Q: What does r2SCAN meta-GGA give for IrCu3Al8 (C222) (+1% biaxial strain in the (001) plane)?
A: The lattice constant a is 4.909 Å, the length of lattice vector b is 8.551 Å, the c lattice constant is 8.520 Å, the crystallographic density Dx is 5.560 g/cm^3, the average nearest-neighbor distance is 2.532 Å and the shortest Ir–X distance (X in the first shell) is 2.455 Å.

Task: estimate the GW (G₀W₀@PBE) result for SnHfO4 (Cmmm).
Answer: calculated band gap Eg 3.93 eV

Task: estimate the PBE+rVV10L result for fluorite ZrO2.
Answer: V/N 11.1 Å3/atom
When it is measured, the volume is 11.34 Å³/atom (diffraction).

Task: estimate the r2SCAN+D3(BJ) result for W4Se3Te5 (Pm).
Answer: E_form -0.23 eV per atom